HSE06 predicts that KLiWO4 [Cc] has a calculated band gap of 6.6 eV.
HSE06 gives rhombohedral O6 Sr4 Ti1 [R-3c] a calculated band gap of 4.6 eV.
HSE06 predicts that monoclinic F1 K1 Na1 O4 Sr1 Ta1 [P2<sub>1</sub>/c] has a calculated band gap of 5.7 eV.
r²SCAN gives orthorhombic La5 Sn4 [Pnma] a calculated band gap of 0.0 eV.
HSE06 gives rhombohedral As4 Mg9 Te5 Zn2 [R-3m] a calculated band gap of 1.2 eV.
When Li1 Mg1 O4 V1 (Cmcm) is measured, the band gap is 3.43 eV (powder, UV-Vis diffuse reflectance). HSE06 gives orthorhombic Li1 Mg1 O4 V1 [Cmcm] a calculated band gap of 5.0 eV.
r²SCAN gives tetragonal Al4 Cs2 P6 Si1 [P-4m2] a calculated band gap of 0.4 eV.
DD-RSH-CAM with spin-orbit coupling predicts that GeSeS [P21/c] has a calculated band gap of 3.5 eV.
HSE06 gives monoclinic Be5 S4 Te1 [P2<sub>1</sub>] a calculated band gap of 4.0 eV.
HSE06 predicts that monoclinic Al2 S5 Zn2 [P2<sub>1</sub>] has a calculated band gap of 4.3 eV.
r2SCAN+rVV10 gives GaRhSe3 [R3m] a calculated band gap of 0.7 eV.
HSE06 predicts that LuAgI4 [P2/c] has a calculated band gap of 4.1 eV.